Computed values

Sr4LaMn5O15 (space group C2/m) by hybrid DFT (HSE06) => sizes of the largest moments within atomic spheres (Mn) 2.91 μB
TlPb2OsO6 (space group P21/c) by hybrid DFT (HSE06) => sizes of the largest moments within atomic spheres (Os) 0.52 μB
MnB4O7 (space group Cmcm) by hybrid DFT (HSE06) => sizes of the largest moments within atomic spheres (Mn) 4.25 μB
MgMo2O4 (space group Cm) by hybrid DFT (HSE06) => sizes of the largest moments within atomic spheres (Mo) 1.65 μB
manganous sulfate (space group F-43m) by hybrid DFT (HSE06) => sizes of the largest moments within atomic spheres (Mn) 4.11 μB [experiment: MnSO4 (Cmcm): ordered moment 4.8 μB (for Mn, 4.2 K, neutron powder diffraction)]
FeGe2MgO6 (space group P21/c) by hybrid DFT (HSE06) => sizes of the largest moments within atomic spheres (Fe) 3.44 μB
samarium technetium oxide (Sm6TcO12) (space group R-3) by hybrid DFT (HSE06) (remark: 4f moments left out) => sizes of the largest moments within atomic spheres (Tc) 0.58 μB
sodium nickel oxide (NaNi3O6) (space group C2/m) by hybrid DFT (HSE06) => sizes of the largest moments within atomic spheres (Ni) 0.86 μB, sizes of the largest moments within atomic spheres (O) 0.11 μB
potassium zinc manganese chloride (K2ZnMnCl6) (space group R-3) by hybrid DFT (HSE06) => sizes of the largest moments within atomic spheres (Mn) 4.49 μB
sodium indium molybdenum fluoride (Na2InMoF8) (space group Cmmm) by hybrid DFT (HSE06) => sizes of the largest moments within atomic spheres (Mo) 1.70 μB
sodium lithium ruthenium oxide (NaLi2Ru6O12) (space group P-6) by hybrid DFT (HSE06) => sizes of the largest moments within atomic spheres (Ru) 0.93 μB
strontium silver zinc fluoride (Sr2AgZnF8) (space group P-1) by hybrid DFT (HSE06) => sizes of the largest moments within atomic spheres (Ag) 0.62 μB
TlAg2CaF8 (space group P2/m) by hybrid DFT (HSE06) => sizes of the largest moments within atomic spheres (Ag) 0.34 μB
Ag2Ni3Cl8 (space group C2/m) by hybrid DFT (HSE06) => sizes of the largest moments within atomic spheres (Ni) 1.69 μB, sizes of the largest moments within atomic spheres (Cl) 0.12 μB
Rb2MnBr4 (space group I4/mmm) by hybrid DFT (HSE06) => sizes of the largest moments within atomic spheres (Mn) 4.51 μB
Fe4K4O20P5 (space group Cc) by hybrid DFT (HSE06) => sizes of the largest moments within atomic spheres (Fe) 4.00 μB, sizes of the largest moments within atomic spheres (O) 0.10 μB